Computed values

Task: estimate the DD-RSH-CAM with spin-orbit coupling result for tetragonal InGaP2 [P-42c].
Answer: computed energy gap 1.90 eV
Experimentally, InGaP2 (alloy, F-43m) has a band gap of 1.9 eV (295 K).

Q: What does r2SCANh give for triclinic La16AgIn15O48 [P-1]?
A: The volume per atom is 14.0 Å³/atom.

Q: What does r2SCAN+rVV10 give for VSe5 [Cmcm]?
A: The ρ_calc is 5.17 g cm⁻³, the ΔE vs. competing phases is 15 meV/atom, the cohesive energy (E_coh) is 3.49 eV atom⁻¹ and the electronic density of states at the Fermi level N(E_F) is 0.02 per eV per atom.

Q: What does r2SCAN meta-GGA give for Ti2Mo6Al [P-3m1]?
A: The ρ_calc is 8.22 g cm⁻³, the cohesive energy (E_coh) is 5.32 eV atom⁻¹ and the electronic density of states at the Fermi level N(E_F) is 0.742 per eV per atom.

Q: What does r2SCAN meta-GGA give for TmHfN2 [Fd-3m] (remark: 4f levels left out)?
A: The computed energy gap is 0.00 eV.

Q: What does r2SCAN with spin-orbit coupling give for orthorhombic Bi2TeO6 [P212121]?
A: The r2SCAN overall share of conduction-band-edge spins along a single axis is 100 % and the r2SCAN VBM valley splitting is 0.000 meV.

Q: What does G0W0@r2SCAN (with r2SCAN's spin-orbit coupling added) give for HgZn3Te4 [I-42m]?
A: The computed lowest direct G₀W₀ quasiparticle gap including SOC is 1.52 eV and the computed energy difference between the lowest direct and fundamental quasiparticle gaps (G₀W₀ including spin–orbit coupling) is 0.00 eV.

Task: estimate the r2SCAN meta-GGA result for tetragonal Cu5AlS4 [I-4].
Answer: K_0 50 GPa

Task: estimate the r2SCAN meta-GGA result for monoclinic Pd5Se4 [P2].
Answer: magnetic moment 0.00 μB per atom

Task: estimate the r2SCAN meta-GGA result for the orthorhombic LiBaAlAs2(013) surface [Fddd].
Answer: ionization energy 4.13 eV

Q: What does HSE06 hybrid DFT give for orthorhombic SmScS3 [Pnma] (remark: 4f levels left out)?
A: The computed lowest direct bandgap is 2.92 eV.

Task: estimate the r2SCAN+rVV10 result for triclinic NaLi7Zn4Ge4Se8S8 [P1].
Answer: shear modulus G 14 GPa and Young's modulus (Y) 39 GPa

Task: estimate the r2SCAN+rVV10 result for defect chalcopyrite HgIn2Se4.
Answer: ρ_calc 6.20 g cm⁻³, ΔE vs. competing phases -22 meV/atom and cohesive energy (E_coh) 2.98 eV atom⁻¹
Measurements on it find a density of 6.26 g/cm³ (tetragonal).

Q: What does r2SCAN meta-GGA give for tetragonal Ti2ON [I41/amd]?
A: The shear modulus G is 97 GPa and the Young's modulus (Y) is 256 GPa.

Q: What does r2SCAN+rVV10 give for c-Si?
A: The ρ_calc is 2.32 g cm⁻³, the ΔE vs. competing phases is 0 meV/atom and the cohesive energy (E_coh) is 4.82 eV atom⁻¹.
In the lab, it shows a density of 2.34 g/cm³ (diamond cubic, 293 K) and a cohesive energy of 439 kJ/mol, or 4.55 eV per atom (enthalpy of atomization).

Q: What does r2SCAN+rVV10 give for orthorhombic Lu2SnS4 [Pnma]?
A: The ρ_calc is 5.84 g cm⁻³, the ΔE vs. competing phases is 67 meV/atom and the cohesive energy (E_coh) is 5.29 eV atom⁻¹.